Simulation summary

1. SrTaBiO6 (P312): GGA-PBEsol mean atomic volume 15.2 Å3/atom
2. NaIn3 (Pm-3m): SevenNet-l3i5 (machine-learned potential) mean atomic volume 26.5 Å3/atom
3. Ba2TlNbO6 (R-3), -0.8% axial strain in the [0001] direction: HSE mean atomic volume 14.7 Å3/atom
4. Cd3BaO4 (Cmmm): GGA-PBEsol mean atomic volume 14.7 Å3/atom
5. InGa4P2As3 (Imm2): PET-MAD-S 1.6 (machine-learned potential) mean atomic volume 22.7 Å3/atom
6. In5GaAlN7 (R3m): r²SCAN mean atomic volume 11.6 Å3/atom
7. Ba2CaNbS6 (C2/m), at 1 GPa: r²SCAN mean atomic volume 25.4 Å3/atom
8. Li2O (Fm-3m): MACE-MPA-0 (machine-learned potential) mean atomic volume 8.4 Å3/atom [measured: volume 8.23 Å³/atom (diffraction)]
9. TiSi3O8 (P2/m), (001) plane strained biaxially by +1.5%: optB88-vdW mean atomic volume 8.8 Å3/atom
10. InAlPSb (P3m1): SevenNet-0 (machine-learned potential) mean atomic volume 28.5 Å3/atom
11. MgZn7S8 (I-42m): r²SCAN mean atomic volume 19.9 Å3/atom
12. MnRhPd6 (Fmmm): GGA-PBEsol mean atomic volume 14.3 Å3/atom
13. MgCd2ZnTe4 (Pmm2): PET-OMAD-S (machine-learned potential) mean atomic volume 32.4 Å3/atom
14. PdCu2Te6 (P-31m), (0001) plane strained biaxially by +0.5%: MACE-MPA-0 (machine-learned potential) mean atomic volume 24.4 Å3/atom
15. La4CoAg2 (C2/m), at 6 GPa: HSE mean atomic volume 24.5 Å3/atom
16. Hf6SnBi2 (P-62c): PET-MAD-S 1.6 (machine-learned potential) mean atomic volume 22.8 Å3/atom